Calculated properties

Sc2O3 (C2/m)
functional: DFT-r2SCAN
mean atomic volume: 12.1 Å^3/atom
expt.: Sc2O3 (Ia-3): volume = 11.80 Å³/atom (diffraction)

Sn3SiGe4 (P-43m)
functional: rev-vdW-DF2
mean atomic volume: 27.6 Å^3/atom

CaPd₅ (P6/mmm, no. 191)
functional: SevenNet-0 (machine-learned potential)
mean atomic volume: 18.6 Å^3/atom
expt.: volume = 16.15 Å³/atom (diffraction)

L11 PtPd, -3% (0001) biaxial strain
functional: EAM (force field)
mean atomic volume: 14.4 Å^3/atom

SiO₂ (P3₁21, no. 152), at p = 5 GPa
functional: PET-OMat-S (machine-learned potential)
mean atomic volume: 11.9 Å^3/atom
expt.: SiO2 (P3221) at ambient pressure: volume = 12.58 Å³/atom (298 K, diffraction)

PbHgSSe (R3m, no. 160)
functional: rev-vdW-DF2
mean atomic volume: 32.2 Å^3/atom

ordered WSe₀.₅Te₁.₅ (P3m1, no. 156)
functional: optB88-vdW
mean atomic volume: 25.6 Å^3/atom

Ru₇Co (Amm2, no. 38), [001] axis strained uniaxially by -0.5%
functional: PET-OMat-S (machine-learned potential)
mean atomic volume: 13.4 Å^3/atom

AuInTe₂ (P3m1, no. 156)
functional: DFT-PBEsol
mean atomic volume: 33.4 Å^3/atom

calcite-type VBO₃ (R-3c, no. 167), +0.5% (0001) biaxial strain
functional: DFT-PBE
mean atomic volume: 9.2 Å^3/atom
expt.: unstrained VBO3 (R-3c): volume = 8.64 Å³/atom (diffraction)

TaVO₅ (Cmcm, no. 63)
functional: MACE-MPA-0 (machine-learned potential)
mean atomic volume: 16.9 Å^3/atom
expt.: TaVO5 (Pnma): volume = 16.19 Å³/atom (diffraction)

AgAl3 (C2/m), -1.6% biaxial strain in the (001) plane
functional: DFT-PBEsol
mean atomic volume: 16.0 Å^3/atom

ordered Ba₀.₅Sr₀.₅TiO₃ (Pmm2, no. 25)
functional: SevenNet-0 (machine-learned potential)
mean atomic volume: 13.0 Å^3/atom

La2LuAl3O9 (Cmmm), at 1.5 GPa
functional: PET-OMat-S+D3(BJ) (machine-learned potential)
mean atomic volume: 10.4 Å^3/atom

YScN₂ (P3m1, no. 156), +2% (0001) biaxial strain
functional: PET-MAD-S 1.6 (machine-learned potential)
mean atomic volume: 13.4 Å^3/atom

ordered AlP₀.₅As₀.₅ (P-4m2, no. 115)
functional: revPBE
mean atomic volume: 22.5 Å^3/atom

Mg₂ZnO₃ (P-6m2, no. 187), [1-100] axis strained uniaxially by +1.2%
functional: DFT-PBE
mean atomic volume: 11.5 Å^3/atom

delafossite ScCuO₂ (R-3m, no. 166), at p = 6 GPa
functional: DFT-r2SCAN
mean atomic volume: 12.3 Å^3/atom
expt.: ScCuO2 (R-3m) at ambient pressure: volume = 12.75 Å³/atom (diffraction)

K₃GaP₂ (C2/c, no. 15)
functional: PET-OMat-S (machine-learned potential)
mean atomic volume: 37.8 Å^3/atom

4H-SiC, -0.75% (0001) biaxial strain
functional: DFT-PBE
mean atomic volume: 10.4 Å^3/atom
expt.: unstrained SiC (R3m): volume = 10.34 Å³/atom (diffraction)

Al₂YLuO₆ (P3m1, no. 156)
functional: SevenNet-l3i5 (machine-learned potential)
mean atomic volume: 12.4 Å^3/atom

B2 KBr, at p = 4 GPa
functional: DFT-PBEsol
mean atomic volume: 26.2 Å^3/atom
expt.: KBr (Fm-3m) at ambient pressure: volume = 35.69 Å³/atom (diffraction)

SrAl₂TiO₆ (R32, no. 155)
functional: DFT-PBEsol
mean atomic volume: 10.1 Å^3/atom

ordered WSe₁.₂₅Te₀.₇₅ (Cm, no. 8)
functional: MACE-MPA-0+D3(BJ) (machine-learned potential)
mean atomic volume: 22.3 Å^3/atom